DFT results

Mg2YNbO6 (R3), on the lattice of Mg2ScNbO6 | DFT (r2SCAN) | static relative permittivity 15.0
rhombohedral Na2ScO6Cl (R-3, rhombohedral) | DFT (PBEsol) (remark: doubtful) | static relative permittivity 35.1
8H-zinc sulphide (P63mc, hexagonal) | DFT (r2SCAN) | static relative permittivity 8.5 [measured: ZnS (F-43m): static permittivity = 8.9 (300 K, oscillator fit to infrared reflectivity)]
orthorhombic Ga2AlAs3 (Cmc21, orthorhombic) | DFT (PBEsol) (remark: doubtful) | static relative permittivity 13.6
tetragonal BaMgAsF (P4/nmm, tetragonal) | DFT (r2SCAN) | static relative permittivity 13.5
tetragonal LiCuGa2Se4 (I-4, tetragonal), uniaxial strain ε = +0.75% along [110] | DFT (r2SCAN) | static relative permittivity 9.6
θ-Al2O3 (C2/m), -0.5% uniaxial strain along [010] | DFT (PBEsol) | static relative permittivity 8.8 [measured: unstrained Al2O3 (phase not stated): static permittivity = 9.8 (ceramic)]
tetragonal CsRbNa2S2 (P4mm, tetragonal) | DFT (r2SCAN) | static relative permittivity 8.4